Simulation summary

## orthorhombic NaO4Cl (Cmcm)
DFT (PBE) results
calculated direct band gap: 6.009 eV

## zinc-blende CdSe (F-43m)
DFT (PBE) results
V/N: 29.4 Å³ per atom
expt.: CdSe (P63mc): volume = 28.05 Å³/atom (diffraction)

## Ga2NP (P-6m2)
r2SCAN+D4 results
remark: doubtful
average DOS within approximately ±0.2 eV of the Fermi level: 0.034 states/eV per atom

## zirconium(IV) oxide (P4_2/nmc), uniaxial [001] strain of +2%, laterally clamped
CHGNet 0.3.0 (machine-learned potential) results
energy relative to the unstrained structure: 2.819 meV/atom
uniaxial normal stress (compression negative): 4.074 GPa

## Al4Sb3P (P-43m)
B3LYP results
calculated direct band gap: 2.218 eV

## elemental bismuth (P4/nmm)
DFT (PBE) results
V/N: 34.9 Å³ per atom
expt.: Bi (R-3m): volume = 35.39 Å³/atom (diffraction)

## AuAgCd2 (Pmm2)
MACE-MPA-0 (machine-learned potential) results
VRH shear modulus G: 18.97 GPa
polycrystalline Young's modulus (Hill): 52.32 GPa
Poisson's ratio (Voigt–Reuss–Hill average): 0.379
longitudinal sound speed in the polycrystalline material: 2.934 km/s
polycrystalline shear wave velocity: 1.296 km/s
Debye temperature from elastic constants: 161.9 K

## NaYIr5Ag5 (Cmm2), at 9 gigapascals
PBE+rVV10L results
average DOS within approximately ±0.4 eV of the Fermi level: 0.613 states/eV per atom

## tetragonal diruthenium trisilicide
DFT (PBEsol) results
unit-cell edge length a: 5.550 Å
cell length c: 8.845 Å
density: 6.981 g/cm^3
average nearest-neighbor distance: 2.320 Å
expt.: a = 5.52 Å (tetragonal), density = 6.96 g/cm³ (tetragonal, 300 K)

## HgPBr (Cm), (001) biaxial strain, ε = +1.5%
PBEsol+D3(BJ) results
average DOS within approximately ±0.2 eV of the Fermi level: 0.110 states/eV per atom

## PbSn4Se5 (I4/mmm), +2.25% uniaxial strain along [100], other dimensions held
PET-OMAD-S (machine-learned potential) results
energy relative to the unstrained structure: 3.173 meV/atom
uniaxial normal stress (compression negative): 1.622 GPa

## lithium aluminium oxide (P3m1)
GW (G₀W₀@PBE) results
calculated energy band gap: 4.32 eV